First-principles data

HSE06+D3(BJ) predicts that Mo2TaSe4Te2 in P3m1, No. 156 has a density of states within about 0.2 eV of the Fermi energy of 0.379 states/eV per atom.

LDA gives SnNiMn in F-43m, No. 216 an E_f of 0.10 eV per atom.

MACE-MPA-0 (machine-learned potential) predicts that CoPdNi in Imm2 has an E_f of 0.05 eV per atom.

SevenNet-l3i5 (machine-learned potential) predicts that ZnCu6O8 in Fm-3m, No. 225 (-0.5% uniaxial strain parallel to [111]) has a ΔE vs. the undeformed cell of 0.069 meV/atom and a tension-positive uniaxial stress of -0.359 GPa.

PBEsol predicts that AgRbCsAs in P21/m, No. 11 has an E_f of -0.36 eV per atom.

optB88-vdW predicts that BiGa3Te2 in I4/mmm, No. 139 has a volume per atom of 27.2 Å³ per atom.

r2SCAN predicts that InS in Pnnm, No. 58 (+3.38% shear, axes [010] and [100]) has an average distance from each atom to its closest neighbor of 2.525 Å, a min. S–1NN distance of 2.518 Å and a maximum first-shell bond length around sulfur of 2.565 Å.

HSE06 predicts that SnPSe2 in P21/m, No. 11 (remark: doubtful: it includes the strain energy of another functional's geometry) has an E_f of -0.06 eV per atom.

LDA gives Al3Ag4MgCa2 in P-4m2, No. 115 a calculated bandgap of 0.00 eV.

r²SCAN+D3(BJ) gives CuO2 in Cmcm a density of states within about 0.2 eV of the Fermi energy of 0.963 states/eV per atom.

Stillinger-Weber (force field) gives wurtzite CdTe (+4.5% shear, axes [0001] and [11-20]) a ΔE vs. the undeformed cell of 3.069 meV/atom and a shear stress τ of 0.634 GPa.

MEAM (force field) predicts that Fe5Ni7 in C2/m has a volume per atom of 11.4 Å³ per atom.

DD-RSH-CAM gives BiBa2Br in R-3m, No. 166 (-2% (0001) biaxial strain) a calculated lowest direct bandgap of 1.617 eV.

In the lab, unstrained Nb3In (Pm-3n) shows a volume of 18.64 Å³/atom (diffraction). PET-OMAD-S (machine-learned potential) predicts that Nb3In in Pm-3n (+1% biaxial strain in the (001) plane) has a volume per atom of 18.4 Å³ per atom.

rev-vdW-DF2 predicts that TiPt2Se6 in C2/m has a volume per atom of 21.5 Å³ per atom.

PBEsol predicts that AgPd2Ca2 in C2/c, No. 15 has a density of states within about 0.2 eV of the Fermi energy of 0.327 states/eV per atom, a shear modulus (VRH average) of 24.91 GPa, a Young's modulus (Voigt–Reuss–Hill average) of 66.38 GPa, an isotropic Poisson ratio (VRH) of 0.332, a polycrystalline longitudinal sound velocity of 3.960 km/s and an aggregate shear-wave velocity VS of 1.984 km/s.

vdW-DF-cx gives Zn5MgO6 in C222, No. 21 (+1.6% (010) biaxial strain) an average electron effective mass of 0.19 mₑ.

In experiments on C34H28N4 (C2/m) at ambient pressure, the volume is 10.25 Å³/atom (296 K, diffraction). rVV10 predicts that C34H28N4 in C2/m, No. 12 (at 3 gigapascals) has a volume per atom of 8.3 Å³ per atom.

r²SCAN+D3(BJ) gives C22H14N2 in P21/c (at 2 GPa) (remark: doubtful: the result may have an error that comes from the set-up or the analysis) an average electron effective mass of 1.26 mₑ.

PBEsol gives Ga3Y6O2 in I4/mmm, No. 139 an E_f of -1.44 eV per atom.

r2SCAN gives Ag7Co in I4/mmm, No. 139 an E_f of 0.14 eV per atom.

Experiment gives CaO6I2 (P21/c) a volume of 15.66 Å³/atom (diffraction). PBEsol predicts that CaO6I2 in C2/c, No. 15 has a volume per atom of 15.1 Å³ per atom.

PBEsol gives ordered ScTe0.5S0.5 in R3m, No. 160 (+1% (10-10) biaxial strain) a ΔE vs. the undeformed cell of 2.173 meV/atom and a mean biaxial stress (tension positive) of 1.760 GPa.

HSE06 gives V3Ta4 in P6/mmm, No. 191 a volume per atom of 16.1 Å³ per atom.

PBEsol predicts that PbRbIBr2 in Cmc21, No. 36 has a volume per atom of 37.8 Å³ per atom.

r2SCAN predicts that CoNiAu2Sn8 in Fmmm has a unit cell dimension a of 8.985 Å, a lattice parameter b of 9.042 Å, a cell length c of 13.25 Å, a ρ_calc of 9.017 g/cm³ and an average distance from each atom to its closest neighbor of 2.743 Å.

PBEsol gives TaSn2FeO8 in Immm, No. 71 (remark: not the ground state; doubtful) a hole conductivity effective mass (directional harmonic mean) of 2.214 mₑ.

Experiment gives Ni2Np (Fd-3m) a volume of 14.90 Å³/atom (diffraction). PET-OMat-S (machine-learned potential) gives Ni2Np in Fd-3m, No. 227 a volume per atom of 14.4 Å³ per atom.

EAM (force field) predicts that Ti3Fe2Pd in P4/mmm (+1% biaxial strain in the (001) plane) has a ΔE vs. the undeformed cell of 0.348 meV/atom and a mean biaxial stress (tension positive) of 0.412 GPa.

WC predicts that Ta6Mo in I4/mmm (at 6 GPa) has a volume per atom of 16.9 Å³ per atom.

r2SCAN predicts that SnSrSe2 in Pmc21, No. 26 has a hole conductivity effective mass (directional harmonic mean) of 0.140 mₑ, a shear modulus (VRH average) of 17.66 GPa, a Young's modulus (Voigt–Reuss–Hill average) of 45.32 GPa, an energy per atom referenced to the Cm structure of 2.78 meV/atom and an isotropic Poisson ratio (VRH) of 0.283.

As measured, TiB (Pnma) has a density of 4.56 g/cm³. r2SCAN predicts that TiB in I41/amd has a ρ_calc of 4.614 g/cm³, an average distance from each atom to its closest neighbor of 2.101 Å, a unit cell dimension a of 3.149 Å, a cell length c of 17.03 Å and a mean distance between the titanium site and the 7 closest atoms of 2.370 Å.